| compound | space group | system | theory | remark | result | experiment |
|---|---|---|---|---|---|---|
| NbGe | Fm-3m | - | optB86b-vdW | - | formation energy from the elements -0.12 eV/atom | - |
| ScAu2 | No. 139 | - | LAK | doubtful: it includes the strain energy of another functional's geometry | formation energy from the elements -0.74 eV/atom | formation enthalpy = -250.2 kJ/mol (high-temperature direct synthesis calorimetry) |
| Sc2TiSiO7 | No. 8 | +0.5% [100] uniaxial strain | GGA-PBEsol | doubtful | reciprocal of the direction-averaged inverse hole effective mass 4.913 mₑ | - |
| LaScAl2O6 | No. 164 | ε_biax = +1% in the (10-10) plane | PW91 | - | effective mass of electrons 0.42 mₑ | - |
| β-cristobalite SiO2 | No. 227 | -2.4% [111] uniaxial strain | non-SCC DFTB (tight binding) | - | elastic strain energy 6.222 meV atom⁻¹; uniaxial tensile stress (negative in compression) -5.077 GPa | - |
| EuSr2I6 | No. 15 | - | PBE+U | - | net spin moment 0.78 μB/atom | - |
| Co5PdNi | Cm | -1% biaxial strain in the (001) plane | GGA-PBE | - | net spin moment 1.34 μB/atom | - |
| Si | - | two-dimensional structure | RPBE | - | work function φ 4.44 eV | - |
| HfSn3Se8 | No. 115 | at 2 GPa | PBE+D3(BJ) | - | lattice constant a 4.461 angstrom; lattice constant c 15.04 angstrom; ρ 6.472 g/cc; average nearest-neighbour interatomic distance 2.623 angstrom; shortest center-to-vertex distance in the Se coordination polyhedron 2.562 angstrom; largest Se–ligand distance in the first coordination shell 2.659 angstrom | - |
| TiNbCl6 | No. 225 | at 2 GPa | AM05 | - | cell volume per atom 26.6 Å3/atom | - |
| CsRbZrCl6 | No. 216 | - | WC | doubtful: it includes the strain energy of another functional's geometry | formation energy from the elements -2.04 eV/atom | - |
| wurtzite MgSe | P63mc | +4.5% biaxial strain in the (11-20) plane | GGA-PBEsol | - | cell volume per atom 27.4 Å3/atom | - |
| MgAlSe2I | P2/m | +3.6% shear strain between [001] and [010] | GW (G₀W₀@PBEsol) | - | computed bandgap 2.11 eV | - |
| CaZnO2 | No. 166 | - | GGA-PBEsol | - | C33 244.0 GPa; C44 58.03 GPa; Hill-averaged Poisson ratio 0.339; aggregate compressional wave velocity V_P 6.552 km s⁻¹; transverse wave speed c_T in a polycrystalline solid 3.234 km s⁻¹; Debye temperature derived from elastic moduli 479.6 K | - |
| SnO2 | P42/nmc | - | GW (G₀W₀@PBE) | - | computed direct band gap 1.962 eV | SnO2 (rutile, P42/mnm): band gap = 3.5 eV |
| In2Al3BN6 | Cm | - | LDA | doubtful | reciprocal of the direction-averaged inverse hole effective mass 0.672 mₑ | - |
| Li4ZrS3O | No. 36 | - | HSE06@PBE | - | computed direct band gap 3.867 eV | - |
| BaAl2Te4 | I422 | - | GGA-PBEsol | - | formation energy from the elements -0.85 eV/atom | - |
| ZnSiSb2 | P3m1 | - | SCAN | doubtful: it includes the strain energy of another functional's geometry | formation energy from the elements 0.14 eV/atom | - |
| LiZn5O3F5 | No. 160 | - | SevenNet-0 (machine-learned potential) | - | Voigt–Reuss–Hill shear modulus 28.57 GPa; Young's modulus (Voigt–Reuss–Hill average) 77.83 GPa; C11 146.3 GPa; C12 79.48 GPa; C13 63.92 GPa; C33 141.9 GPa | - |
| WCrAlC | No. 186 | - | GGA-PBEsol | - | density of states within about 0.2 eV of the Fermi energy 0.731 states/eV per atom | - |
| Ge2CSe6 | C222 | at 3 GPa | LDA | doubtful: the gap is so narrow that the bands may be crossed or inverted | computed direct band gap 0.081 eV | - |
| ScGaP2O8 | No. 81 | ε_biax = +1% in the (001) plane | HSEsol | - | computed direct band gap 6.803 eV | - |
| BaV2Ta2O9 | No. 36 | - | PBE+U | - | largest local magnetic moment (spin contribution) 1.930 μB | - |
| AuCrS2 | No. 160 | - | PW91 | - | net spin moment 0.75 μB/atom | - |
| TiIr2NbO8 | No. 65 | - | GGA-PBE | - | formation energy from the elements -1.81 eV/atom | - |
| Rb2SnPbI6 | No. 123 | - | GGA-PBEsol | - | ρ 4.405 g/cc; average nearest-neighbour interatomic distance 3.335 angstrom; lattice constant a 8.741 angstrom; lattice constant c 6.208 angstrom; average Rb-site bond length (12 nearest neighbors) 4.377 angstrom | - |
| TiMo2SnS8 | No. 12 | (001) plane strained biaxially by +1.6%, remaining dimensions unchanged | BLYP | - | computed bandgap 0.00 eV | - |
| GeBiSbSe4 | No. 119 | - | PET-MAD-S 1.6 (machine-learned potential) | without LO-TO splitting | maximum zone-center phonon frequency (no LO-TO splitting) 144 1/cm | - |
| brookite TiO2 | No. 61 | [010], [001] shear strain component = +5.4% | PW91 | - | computed direct band gap 2.393 eV | unstrained TiO2 (brookite, Pbca): band gap = 3.2 eV (direct) |
| ZrHfGeN | No. 160 | keeping the ZrHfSiN lattice | RPBE | - | density of states within about 0.2 eV of the Fermi energy 0.400 states/eV per atom; Fermi-surface average of v_F 6.208 10⁵ m/s | - |
| cubic BaCl2 | No. 225 | +1% [001] uniaxial strain | MACE-MPA-0 (machine-learned potential) | - | elastic strain energy 0.413 meV atom⁻¹; uniaxial tensile stress (negative in compression) 0.387 GPa | - |